DFT results

According to r²SCAN, Hg6S5Te [P3m1] has a density of 7.501 g/cm³, a mean distance to the nearest neighbour of 2.589 Å, a lattice constant a of 4.264 Å, a lattice constant c of 20.97 Å and a mean distance from the Hg site to its 4 nearest neighbours of 2.618 Å.

According to r²SCAN, Ti4C3N [P4/mmm] has a density of 5.035 g/cm³, a mean distance to the nearest neighbour of 2.141 Å, a lattice constant a of 3.043 Å, a lattice constant c of 8.603 Å and a mean distance from the Ti site to its 6 nearest neighbours of 2.151 Å.

At the r²SCAN level, Al₆Si₅ [#167] shows a density of 2.369 g/cm³, a mean distance to the nearest neighbour of 2.466 Å, a lattice constant a of 11.30 Å, a lattice constant c of 11.50 Å and a mean distance from the Si site to its first shell of neighbours of 2.528 Å.

According to r²SCAN, SrZn₂Ag₃ [#191] has a density of 7.395 g/cm³, a mean distance to the nearest neighbour of 2.802 Å, a lattice constant a of 5.742 Å, a lattice constant c of 4.262 Å and a mean distance from the Zn site to its 6 nearest neighbours of 2.700 Å.

According to r²SCAN, Sr₄PbTe₅ [#87] has a density of 5.335 g/cm³, a mean distance to the nearest neighbour of 3.324 Å, a lattice constant a of 10.57 Å, a lattice constant c of 6.667 Å and a mean distance from Te to its 6 nearest neighbours of 3.339 Å.

According to r²SCAN, Nb₃Zn₂In [#123] has a density of 8.521 g/cm³, a mean distance to the nearest neighbour of 2.817 Å, a lattice constant a of 2.891 Å, a lattice constant c of 12.22 Å and a mean distance from the Nb site to its 12 nearest neighbours of 2.889 Å.

According to r²SCAN, CaMg2BiAs [P3m1] has a density of 4.659 g/cm³, a mean distance to the nearest neighbour of 2.822 Å, a lattice constant a of 4.545 Å, a lattice constant c of 7.425 Å and a mean distance from the Bi site to its 4 nearest neighbours of 2.871 Å.

At the r²SCAN level, MnSn [#198] shows a density of 7.403 g/cm³, a mean distance to the nearest neighbour of 2.810 Å, a lattice constant a of 5.381 Å and a mean distance from the Sn site to its 13 nearest neighbours of 3.091 Å.

According to PBEsol, lead metatantalate (PbTa₂O₆) [#12] has a density of 8.319 g/cm³, a mean distance to the nearest neighbour of 1.953 Å, a lattice constant a of 10.01 Å, a lattice constant b of 3.850 Å, a lattice constant c of 7.580 Å and a β of the conventional cell of 114.6 °.

As measured, Nb2O5 (phase not stated) has a density of 4.5 g/cm³. According to PBEsol, niobium pentoxide (Nb₂O₅) [#40] has a density of 2.777 g/cm³, a mean distance to the nearest neighbour of 1.800 Å, a lattice constant a of 9.791 Å, a lattice constant b of 8.039 Å, a lattice constant c of 8.077 Å and a mean distance from Nb to its nearest neighbour of 1.770 Å.

According to r²SCAN, BeCuAgSnTe₄ [#82] has a density of 5.870 g/cm³, a mean distance to the nearest neighbour of 2.571 Å, a lattice constant a of 6.074 Å, a lattice constant c of 12.41 Å, a mean distance from Cu to its 4 nearest neighbours of 2.566 Å and a mean distance from Ag to its 4 nearest neighbours of 2.751 Å.

According to r²SCAN, CsCdP [#129] has a density of 5.085 g/cm³, a mean distance to the nearest neighbour of 3.016 Å, a lattice constant a of 4.565 Å, a lattice constant c of 8.661 Å and a mean distance from the Cs site to its 13 nearest neighbours of 3.855 Å.

At the PBEsol level, Sc₂HfGaC [#123] shows a density of 6.780 g/cm³, a mean distance to the nearest neighbour of 2.385 Å, a lattice constant a of 4.398 Å, a lattice constant c of 4.433 Å and a mean distance from the Ga site to its 12 nearest neighbours of 3.118 Å.

At the r²SCAN level, InAgCu₂Sn₈ [#139] shows a density of 7.169 g/cm³, a mean distance to the nearest neighbour of 2.837 Å, a lattice constant a of 6.536 Å, a lattice constant c of 14.09 Å and a mean distance from the Ag site to its 8 nearest neighbours of 2.973 Å.

At the r²SCAN level, Cd2ZrO4 [Pbam] shows a density of 6.907 g/cm³, a mean distance to the nearest neighbour of 2.146 Å, a lattice constant a of 5.531 Å, a lattice constant b of 10.21 Å, a lattice constant c of 3.235 Å and a mean distance from the Cd site to its 6 nearest neighbours of 2.368 Å.

Measurements on RbZnF3 (Pm-3m) find a = 4.122 Å. At the r²SCAN level, cubic rubidium zinc fluoride shows a density of 4.982 g/cm³, a mean distance to the nearest neighbour of 2.224 Å, a lattice constant a of 4.107 Å and a mean distance from the Rb site to its 12 nearest neighbours of 2.904 Å.

According to r2SCAN+D3(BJ), NbVO₅ [#11] has a density of 4.428 g/cm³, a mean distance to the nearest neighbour of 1.752 Å, a lattice constant a of 6.419 Å, a lattice constant b of 3.668 Å, a lattice constant c of 7.133 Å and a β of the conventional cell of 91.05 °.

According to r²SCAN, BaCa2Bi2 [P-3m1] has a density of 5.166 g/cm³, a mean distance to the nearest neighbour of 3.296 Å, a lattice constant a of 5.268 Å, a lattice constant c of 8.498 Å and a mean distance from the Bi site to its 4 nearest neighbours of 3.220 Å.

According to r²SCAN, ordered SiTe₁.₅S₀.₅ [#5] has a density of 4.118 g/cm³, a mean distance to the nearest neighbour of 2.341 Å, a lattice constant a of 11.20 Å, a lattice constant b of 6.415 Å, a lattice constant c of 6.164 Å and a β of the conventional cell of 120.9 °.

According to r²SCAN, K₂ZnSiS₄ [#82] has a density of 2.550 g/cm³, a mean distance to the nearest neighbour of 2.422 Å, a lattice constant a of 6.881 Å, a lattice constant c of 8.251 Å and a mean distance from the K site to its 4 nearest neighbours of 3.169 Å.

At the r²SCAN level, AgAu₄Sn [#216] shows a density of 14.21 g/cm³, a mean distance to the nearest neighbour of 2.911 Å, a lattice constant a of 7.798 Å and a mean distance from Au to its 6 nearest neighbours of 2.757 Å.

At the r²SCAN level, HgAs₂ [#69] shows a density of 7.562 g/cm³, a mean distance to the nearest neighbour of 2.716 Å, a lattice constant a of 3.468 Å, a lattice constant b of 5.561 Å, a lattice constant c of 15.96 Å and a mean distance from the As site to its first shell of neighbours of 2.436 Å.

According to r²SCAN, V₆NiPt [#200] has a density of 8.862 g/cm³, a mean distance to the nearest neighbour of 2.389 Å, a lattice constant a of 4.715 Å and a mean distance from the V site to its 14 nearest neighbours of 2.740 Å.

In the lab, MnS2 (hauerite, Pa-3) shows a density of 3.5 g/cm³. At the r2SCAN+rVV10 level, MnS2 [R-3m] shows a density of 3.531 g/cm³, a mean distance to the nearest neighbour of 2.337 Å, a lattice constant a of 3.353 Å, a lattice constant c of 17.25 Å and a mean distance from the Mn site to its 6 nearest neighbours of 2.337 Å.

At the r²SCAN level, KRbLi₂I₄ [#38] shows a density of 3.438 g/cm³, a mean distance to the nearest neighbour of 2.981 Å, a lattice constant a of 8.353 Å, a lattice constant b of 4.687 Å, a lattice constant c of 15.94 Å and a mean distance from Rb to its 6 nearest neighbours of 3.697 Å.

According to HSE06, Pb₂LaTaO₆ [#148] has a density of 8.842 g/cm³, a mean distance to the nearest neighbour of 2.142 Å, a lattice constant a of 6.207 Å, a lattice constant c of 14.02 Å and a mean distance from the Pb site to its 6 nearest neighbours of 2.570 Å.

According to r²SCAN, Ga₃Al₂N₄As [#8] has a density of 5.158 g/cm³, a mean distance to the nearest neighbour of 1.980 Å, a lattice constant a of 10.94 Å, a lattice constant b of 3.315 Å, a lattice constant c of 8.115 Å and a β of the conventional cell of 120.4 °.

According to r²SCAN, Zr₄InB₂S [#187] has a density of 6.092 g/cm³, a mean distance to the nearest neighbour of 2.536 Å, a lattice constant a of 3.493 Å, a lattice constant c of 13.76 Å and a mean distance from the B site to its 6 nearest neighbours of 2.399 Å.

According to r²SCAN, CdHgZn₅O₇ [#160] has a density of 6.840 g/cm³, a mean distance to the nearest neighbour of 1.986 Å, a lattice constant a of 3.283 Å, a lattice constant c of 58.68 Å and a mean distance from the O site to its 4 nearest neighbours of 2.048 Å.

According to r²SCAN, In₂Ga₂NSb₃ [#25] has a density of 5.919 g/cm³, a mean distance to the nearest neighbour of 2.403 Å, a lattice constant a of 4.145 Å, a lattice constant b of 8.583 Å, a lattice constant c of 5.902 Å and a mean distance from Ga to its 2 nearest neighbours of 2.430 Å.

According to r²SCAN, LuTiGe₄ [#38] has a density of 7.904 g/cm³, a mean distance to the nearest neighbour of 2.652 Å, a lattice constant a of 3.748 Å, a lattice constant b of 3.777 Å, a lattice constant c of 15.23 Å and a mean distance from the Ti site to its 10 nearest neighbours of 2.803 Å.

According to r²SCAN, Zr₂SiSb₃ [#115] has a density of 7.181 g/cm³, a mean distance to the nearest neighbour of 2.905 Å, a lattice constant a of 3.912 Å, a lattice constant c of 8.701 Å and a mean distance from the Zr site to its 9 nearest neighbours of 2.991 Å.